Simulation summary

A sheet of InGa2TeSe2 (+2% uniaxial strain in its plane, at right angles to a shortest lattice vector) was studied in DFT (r2SCAN), where its lattice parameter a equals 3.936 angstrom, its b lattice parameter equals 20.98 angstrom, its average nearest-neighbor distance equals 2.545 angstrom, its thickness t measured between outermost atomic centres equals 5.281 angstrom, its min. Te–1NN distance equals 2.639 angstrom and its longest center-to-vertex distance in the Te coordination polyhedron equals 2.807 angstrom.
monoclinic CsI<sub>6</sub>K<sub>4</sub>Rb [C2/m] was studied in BEEF-vdW (remark: doubtful: it includes the strain energy of another functional's geometry), where its formation enthalpy equals -1.72 eV atom⁻¹.
Within DFT-PBEsol, monoclinic AsSY<sub>3</sub> [P2<sub>1</sub>/m] is found to have a DOS near E<sub>F</sub> (about ±0.2 eV) of 0.715 states/eV per atom.
wurtz-stannite AgCd<sub>2</sub>GaS<sub>4</sub> was studied in hybrid DFT (HSE06), where its calculated lowest direct bandgap equals 2.235 eV. When AgCd2GaS4 (Pmn21) is measured, the band gap is 2.15 eV (300 K).